DFT results

crystal; symmetry; system; functional; remark; result; experiment
rock-salt titanium mononitride; Fm-3m; P = 10 GPa; SCAN; -; volume 9.2 Å³ per atom; TiN (Fm-3m) at ambient pressure: volume = 9.51 Å³/atom (diffraction)
Pt4SiGe3; Pm; -; PET-MAD-S 1.6 (machine-learned potential); -; volume 16.1 Å³ per atom; -
Tl12NFBr8; P4/m; +4.5% shear strain between [001] and [100]; DFT-r2SCAN; -; theoretical band gap 1.29 eV; -
CrF3; R-3c; +2.4% biaxial strain in the (0001) plane; DFT-PBEsol; -; "lattice constant a 5.053 Å; lattice constant c 13.00 Å; density 3.778 g/cm³; mean distance to the nearest neighbour 1.908 Å; shortest distance from F to its first shell of neighbours 1.908 Å; longest distance from F to its first shell of neighbours 1.908 Å"; "unstrained CrF3 (VF3 type, R-3c): a = 4.989, c = 13.219 Å; unstrained CrF3 (rhombohedral, R-3c): density = 3.8 g/cm³"
cubic perovskite lead metastannate; -; P = 5 GPa; SevenNet-l3i5 (machine-learned potential); -; "shear modulus (Hill average) 84.75 GPa; Young's modulus (Hill average) 215.6 GPa; elastic constant C11 286.5 GPa; elastic constant C12 92.80 GPa; elastic constant C44 77.53 GPa; Poisson's ratio (Hill average) 0.272"; -
stishovite (SiO2); P42/mnm; -; PET-OMat-S (machine-learned potential); -; "elastic constant C44 228.8 GPa; Poisson's ratio (Hill average) 0.204; longitudinal speed of sound in a polycrystal 11.30 km/s; transverse speed of sound in a polycrystal 6.892 km/s; elastic Debye temperature 1131 K"; C44 = 252 GPa (stishovite (rutile structure), 298 K), Poisson's ratio = 0.217 (stishovite), longitudinal speed of sound = 11.92 km/s (stishovite, 300 K), transverse speed of sound = 7.174 km/s (polycrystal, ultrasonic), Debye temperature = 1152 K (stishovite, 298 K)
K2NiF4-type distrontium ruthenate; -; (001)-plane biaxial strain: -1.5%; DFT-PBEsol; -; "lattice constant a 3.776 Å; lattice constant c 12.82 Å; density 6.181 g/cm³; mean distance to the nearest neighbour 2.099 Å; shortest distance from Ru to its first shell of neighbours 1.888 Å; longest distance from Ru to its first shell of neighbours 2.079 Å"; unstrained Sr2RuO4 (K2NiF4 type, I4/mmm): a = 3.87, c = 12.74 Å, density = 5.911 g/cm³
tantalum monocarbide (TaC); P-62m; -; DFT-PBE; -; "density of states within about 0.2 eV of the Fermi level 0.636 states/eV per atom; shear modulus (Hill average) 65.80 GPa; Young's modulus (Hill average) 182.2 GPa; elastic constant C11 288.7 GPa; elastic constant C12 241.5 GPa; elastic constant C13 209.8 GPa"; "TaC (B1, Fm-3m): shear modulus = 220 GPa (300 K); TaC (Fm-3m): Young's modulus = 560 GPa"
Ga2AlN3; P3m1; P = 12 GPa; HSE06@PBE; -; theoretical smallest direct gap 3.900 eV; Ga2AlN3 (alloy, P63mc): band gap = 4.09 eV (film, photoluminescence peak)
SnGeO2; P4/nmm; +4.5% biaxial strain in the (001) plane, other dimensions held; DFT (LDA); -; "energy relative to the unstrained cell 40.14 meV/atom; mean in-plane stress, positive in tension 8.559 GPa"; -
W2Mo2S3Te5; Pm; -; rev-vdW-DF2; -; volume 22.5 Å³ per atom; -
Ce2YO3; P-3m1; -; DFT-PBEsol; -; "elastic constant C44 124.2 GPa; Poisson's ratio (Hill average) 0.261; longitudinal speed of sound in a polycrystal 5.981 km/s; transverse speed of sound in a polycrystal 3.403 km/s; elastic Debye temperature 463.1 K"; -
Ge2SbGaTe5; P3m1; -; DFT-r2SCAN; doubtful: it includes the strain energy of another functional's geometry; formation energy -0.09 eV per atom; -
KGe3VO9; P-6c2; -; PBE+U; -; volume 15.1 Å³ per atom; -
ZrTaNb2N4; P-6m2; -; rev-vdW-DF2; -; formation energy -1.49 eV per atom; -
GeSi3O8; C2; -1% uniaxial deformation along [010]; DFT-PBEsol; -; "hole mass (harmonic mean over directions) 2.362 m_e; energy relative to the unstrained cell 0.383 meV/atom; uniaxial stress, positive in tension -0.441 GPa"; -
wurtzite GaN; P63mc; -; DFT-PBE; without LO-TO splitting; highest zone-center phonon 655 cm⁻¹; highest zone-centre phonon = 692 cm⁻¹ (300 K, inelastic x-ray scattering)
TiZrN2; P-6m2; -; DFT-PBEsol; without LO-TO splitting; highest zone-center phonon 680 cm⁻¹; -
CdMn3Te4; P-3m1; -; DFT-r2SCAN; doubtful; "density of states within about 0.2 eV of the Fermi level 0.026 states/eV per atom; spin polarisation near the Fermi level 89.01 %"; -
Rb4FeSbCl12; P4/mmm; (001)-plane biaxial strain: -1%; MACE-MPA-0 (machine-learned potential); -; "energy relative to the unstrained cell 1.071 meV/atom; mean in-plane stress, positive in tension -0.083 GPa"; -
Fe3CuSbP; Pmc21; -; DFT-PBE; -; formation energy 0.04 eV per atom; -
SnSSe; Cc; [010] axis strained by +1.6%, remaining dimensions unchanged; PBE0; -; theoretical smallest direct gap 3.238 eV; -
Zn2SeTe; P-4m2; -0.5% biaxial strain in the (100) plane; DFT-PBEsol; -; energy relative to the unstrained cell 0.616 meV/atom; -
RhCo; P-6m2; -; DFT-PBE; -; "density of states within about 0.2 eV of the Fermi level 1.072 states/eV per atom; mean Fermi velocity 3.674 10⁵ m/s; spin polarisation near the Fermi level -16.93 %; largest spin moment on one atom 1.965 μB"; -
Sr2RuSnO6; P4/mmm; P = 2 GPa; SCAN; "not the ground state; doubtful"; magnetic moment 0.20 μB per atom; -
Ti5Pt3Si8; Pm; -; LAK; doubtful: it includes the strain energy of another functional's geometry; formation energy -0.52 eV per atom; -
rock-salt KCl; Fm-3m; -; SevenNet-0 (machine-learned potential); -; volume 32.3 Å³ per atom; volume = 30.94 Å³/atom (diffraction)
ScGaN2; R-3m; -1% biaxial strain in the (0001) plane; DFT-PBE; -; "lowest optical phonon at the zone centre (negative if imaginary) 129.7 cm⁻¹; mean electronic relative permittivity 8.978"; -
Ge2Bi2Te5; Cm; (001)-plane biaxial strain: -0.8%; DFT-PBE; doubtful: the k-points may have missed a band edge, or a crossing of bands; theoretical band gap 0.19 eV; -
GeSiN2O; P21; -; PBE+U; -; theoretical smallest direct gap 3.682 eV; -
tungsten dioxide (WO2); P42/mnm; in the unit cell of SnO2; PET-MAD-S 1.6 (machine-learned potential); without LO-TO splitting; highest zone-center phonon 596 cm⁻¹; -
MgGeSi2O6; R3; -; DFT-PBE; doubtful; electron effective mass 1.20 electron masses; -